| Formula | Symmetry | System | Functional | Remark | Result | measured |
|---|---|---|---|---|---|---|
| tetragonal Mn2NiCuBi2 | P-4m2 | - | SCAN | doubtful: it includes the strain energy of another functional's geometry | ΔH_f -0.03 eV atom⁻¹ | - |
| InGaS2 | - | sheet | PBE+D3(BJ) | - | ΔH_f -0.57 eV atom⁻¹ | - |
| BaSrZr2O6 | P4/mmm | - | MACE-MPA-0+D3(BJ) (machine-learned potential) | - | ΔH_f -3.45 eV atom⁻¹ | - |
| tetragonal NaAgTe | P4/nmm | - | PBEsol | - | B_0 33 GPa | - |
| trigonal Pb2MnSe2Te | P3m1 | - | PET-OMat-S (machine-learned potential) | - | B_0 43 GPa | - |
| tetragonal Ba2Sr2TeSe3 | P4/mmm | (1+1) SL | HSE06 | - | theoretical VBM–CBM gap 2.77 eV | - |
| orthorhombic Ta2W2GeSi7 | Imm2 | (1+1) SL | SevenNet-l3i5 (machine-learned potential) | - | mean atomic volume 14.4 A^3/atom | - |
| triclinic GaBiSb2Se6 | P1 | (2+2) SL | MACE-MPA-0 (machine-learned potential) | - | ΔH_f -0.31 eV atom⁻¹ | - |
| orthorhombic HfZrTi2Ge4 | Pmm2 | (1+1) SL | PBE | - | density of electronic states g(E) within roughly 0.4 eV on either side of the Fermi level 0.535 states/eV per atom | - |
| GeBrI | - | two-dimensional structure | LDA | doubtful | conduction band minimum below the vacuum level 4.39 eV | - |
| Hf4CN3 | C2/m | - | PBEsol | - | density of electronic states g(E) within roughly 0.4 eV on either side of the Fermi level 0.258 states/eV per atom | - |
| Sr2ScReO6 | Fm-3m | - | r2SCAN | - | density of electronic states g(E) within roughly 0.4 eV on either side of the Fermi level 0.252 states/eV per atom | - |
| MoS2 | - | sheet, two layers, turned 180°, S over S | PET-MAD-S 1.6+D3(BJ) (machine-learned potential) | - | bilayer binding energy 0.275 J m-2 | - |
| CuPt-ordered InAlP2 | R3m | - | PBEsol0 | - | theoretical VBM–CBM gap 2.66 eV | In0.5Al0.5P (zincblende random alloy, F-43m): smallest direct gap = 2.6 eV (film, low-temperature optical absorption) |
| NbSSe | - | sheet | r2SCAN | doubtful: it includes the strain energy of another functional's geometry | ΔH_f -1.09 eV atom⁻¹ | - |
| Hf2ZrSnH8 | R-3m | 1 + 1 superlattice | AM05 | - | theoretical VBM–CBM gap 0.00 eV | - |
| InGaTe2 | - | sheet | r2SCAN+D3(BJ) | - | cell parameter a 4.182 Å; average nearest-neighbor distance ⟨d_NN⟩ 2.684 Å; height difference Δz between the highest and lowest atoms 5.278 Å | - |
| Sn2Pb2S2SeTe | Pm | 2 + 2 superlattice | PET-OMat-S (machine-learned potential) | - | ΔH_f -0.42 eV atom⁻¹ | - |
| Al2SeS | - | two-dimensional structure | PBE+D3(BJ) | - | cell parameter a 3.640 Å; average nearest-neighbor distance ⟨d_NN⟩ 2.386 Å; height difference Δz between the highest and lowest atoms 4.826 Å | - |
| TaMo2 | Fmmm | - | PBEsol | - | ΔH_f -0.09 eV atom⁻¹ | - |
| orthorhombic CaCl2 | Pnnm | - | MACE-MPA-0+D3(BJ) (machine-learned potential) | - | mean atomic volume 27.4 A^3/atom | volume = 28.09 Å³/atom (diffraction) |
| YTaGe2 | Pmc21 | - | PBEsol | - | density of electronic states g(E) within roughly 0.4 eV on either side of the Fermi level 0.358 states/eV per atom | - |
| Nb4AlGaC2 | P-6m2 | 1 + 1 superlattice | PET-OMat-S (machine-learned potential) | - | B_0 167 GPa | - |
| tetragonal Sr2MgZnF8 | P4/mmm | (1+1) SL | SevenNet-l3i5 (machine-learned potential) | - | mean atomic volume 13.7 A^3/atom | - |